Simulation summary

PbBr2 [Cmce] by rev-vdW-DF2 (remark: doubtful: a label or description may not fit the structure that was computed; without LO-TO splitting) => maximum zone-center phonon frequency (no LO-TO splitting) 144 cm⁻¹
HP3-SiS2 by PBE+D3(BJ) (remark: without LO-TO splitting) => maximum zone-center phonon frequency (no LO-TO splitting) 542 cm⁻¹; vs measured: SiS2 (bulk chain structure of edge-sharing tetrahedra, Ibam): highest zone-centre phonon = 630 cm⁻¹ (Raman)
PbTiO3 [Amm2], using the PbZrO3 cell parameters by SevenNet-0 (machine-learned potential) (remark: without LO-TO splitting) => maximum zone-center phonon frequency (no LO-TO splitting) 639 cm⁻¹; vs measured: unstrained PbTiO3 (tetragonal, P4mm): highest zone-centre phonon = 794 cm⁻¹ (single crystal, A1(LO3) mode, Raman)
CuScW2O8 [P2] by MACE-MPA-0 (machine-learned potential) (remark: without LO-TO splitting) => maximum zone-center phonon frequency (no LO-TO splitting) 803 cm⁻¹
CuAu-I ordered In0.5Ga0.5As [P-4m2] by LDA (remark: without LO-TO splitting) => maximum zone-center phonon frequency (no LO-TO splitting) 247 cm⁻¹
InAl3O6 [R3] by PBEsol (remark: without LO-TO splitting) => maximum zone-center phonon frequency (no LO-TO splitting) 702 cm⁻¹
ordered Ga0.6Al0.4P0.4Sb0.6 [R3m] by PET-OMAD-S (machine-learned potential) (remark: without LO-TO splitting) => maximum zone-center phonon frequency (no LO-TO splitting) 413 cm⁻¹
Cs2LiBiBr6 [P4/mmm], using the Cs2LiBiI6 cell parameters by PBEsol (remark: without LO-TO splitting) => maximum zone-center phonon frequency (no LO-TO splitting) 177 cm⁻¹
HfMo2Si2 [I4/mmm] by PBE (remark: without LO-TO splitting) => maximum zone-center phonon frequency (no LO-TO splitting) 521 cm⁻¹
ordered WS1.5Se0.5 [P-3m1], under biaxial strain of +1.2% in the (0001) plane by GFN1-xTB (tight binding) (remark: without LO-TO splitting) => maximum zone-center phonon frequency (no LO-TO splitting) 440 cm⁻¹
cubic InN, biaxially strained by +3% in the (111) plane, cell otherwise fixed by PET-MAD-S 1.6 (machine-learned potential) (remark: without LO-TO splitting) => maximum zone-center phonon frequency (no LO-TO splitting) 427 cm⁻¹; vs measured: InN (F-43m): highest zone-centre phonon = 457 cm⁻¹ (film, Raman scattering)
CdZnS2 [P3m1] by revPBE (remark: without LO-TO splitting) => maximum zone-center phonon frequency (no LO-TO splitting) 299 cm⁻¹
Sc2BN3 [P-3m1] by SevenNet-0 (machine-learned potential) (remark: without LO-TO splitting) => maximum zone-center phonon frequency (no LO-TO splitting) 920 cm⁻¹
Sb2Te3 [R-3m], biaxially strained by +2% in the (0001) plane, cell otherwise fixed by PET-MAD-S 1.6+D3(BJ) (machine-learned potential) (remark: without LO-TO splitting) => maximum zone-center phonon frequency (no LO-TO splitting) 173 cm⁻¹; vs measured: unstrained Sb2Te3 (rhombohedral, R-3m): highest zone-centre phonon = 165 cm⁻¹ (Raman spectroscopy)
PbGe3 [P-4m2] by r2SCAN+rVV10 (remark: without LO-TO splitting) => maximum zone-center phonon frequency (no LO-TO splitting) 248 cm⁻¹
ordered Hg0.5Zn0.5Se [P3m1] by PBEsol (remark: without LO-TO splitting) => maximum zone-center phonon frequency (no LO-TO splitting) 207 cm⁻¹